At the GGA-PBE level, ordered SnS0.5Te0.5 [P4/mmm, no. 123] (at p = 1 GPa) shows a unit cell dimension a of 4.319 Å, a c-axis length of 6.147 Å, a theoretical density of 5.750 g/cm^3, an average nearest-neighbor distance of 3.054 Å, a shortest center-to-vertex distance in the S coordination polyhedron of 3.054 Å and a longest center-to-vertex distance in the S coordination polyhedron of 3.074 Å.

At the GGA-PBEsol level, TiTa3Co8 [P-4m2] shows a V/N of 12 Å³ per atom.

At the LDA level, C49 HfSi2 [Cmcm, no. 63] shows a density of states within about 0.2 eV of the Fermi energy of 0.208 states/eV per atom.

At the GGA-PBEsol level, Ge3SiO8 [R-3] (+2.4% biaxial strain in the (0001) plane, other dimensions held) shows a lowest zone-center optical phonon frequency (negative if imaginary) of 169.2 cm⁻¹.

At the GGA-PBE level, B1 NaF shows a V/N of 13 Å³ per atom. In the lab, it shows a volume of 12.44 Å³/atom (303 K, diffraction).

According to PET-OMat-S (machine-learned potential), Ca2TiMnO6 [P4/mmm] has a lowest zone-center optical phonon frequency (negative if imaginary) of -181.4 cm⁻¹.

According to optB88-vdW, TiMoS4 [P-6m2] (at 2 GPa) has a density of states at the Fermi level of 0.284 states/eV per atom.

According to LDA, ordered In0.5Ga0.5 [Aem2, no. 39] (uniaxially strained by +2.4% along [001]) has a V/N of 23 Å³ per atom.